DFT results

Compound & Space group & Case & Method & Remark & Result & experiment \\
\hline
cubic BaTiO3 & Pm-3m & started as Pmmm & DFT (LDA) & - & volume per atom 12.2 Å^3/atom & volume = 13.14 Å³/atom (298 K, diffraction) \\
cubic Ag2O & Pn-3m & - & PET-OMAD-S (machine-learned potential) & - & volume per atom 17.4 Å^3/atom & volume = 17.98 Å³/atom (diffraction) \\
HfZr2SiO8 & P-4m2 & - & DFT (LDA) & - & calculated E_g (direct) 1.603 eV & - \\
TaWMo2N4 & P3m1 & - & PET-OMat-S (machine-learned potential) & without LO-TO splitting & highest optical phonon frequency at Γ 564 1/cm & - \\
Bi2Sb4Se6Te3 & - & sheet & HSE06@PBE & - & calculated E_g (direct) 1.492 eV & - \\
zeta′-Ag2Ga & - & - & WC & - & density of states N(E) averaged over approximately E_F ± 0.2 eV 0.282 states/eV per atom & - \\
NbMoN2 & P-3m1 & - & DFT-PBE & - & formation energy per atom -0.72 eV atom⁻¹ & - \\
Sb & Pm-3m & - & DFT-PBEsol & - & volume per atom 28.6 Å^3/atom & volume = 31.55 Å³/atom (diffraction) \\